Simulation summary

PBE run on strontium orthoplumbate (I4/mmm, No. 139), at p = 4 GPa finished: volume per atom = 16.2 A^3/atom; vs experimental value: Sr2PbO4 (Pbam) at ambient pressure: volume = 15.47 Å³/atom (diffraction)
revTPSS run on HfWC2 (Pmm2) finished: volume per atom = 11.5 A^3/atom
PBEsol run on Mg2SnTe3 (magnesium tin telluride) (Immm, No. 71) finished: volume per atom = 27.8 A^3/atom
PET-MAD-S 1.6 (machine-learned potential) run on Au4SnSb (R3), at 6 GPa finished: volume per atom = 19.5 A^3/atom
PBE run on ordered Mg0.5Cd0.5Se (R3m, No. 160) finished: volume per atom = 28.2 A^3/atom
PBE run on InGa3Al2N6 (indium gallium aluminum nitride) (P3m1, No. 156), biaxial ε∥ = +1.2%, (0001) plane finished: volume per atom = 12.3 A^3/atom
PBEsol run on elemental tin (Pm-3m, No. 221) finished: volume per atom = 28.0 A^3/atom; vs experimental value: Sn (I41/amd): volume = 27.05 Å³/atom (diffraction)
MACE-MPA-0 (machine-learned potential) run on intermetallic Zr2V3W4Mo (Cmm2, No. 35), +3% [010] uniaxial strain finished: volume per atom = 16.6 A^3/atom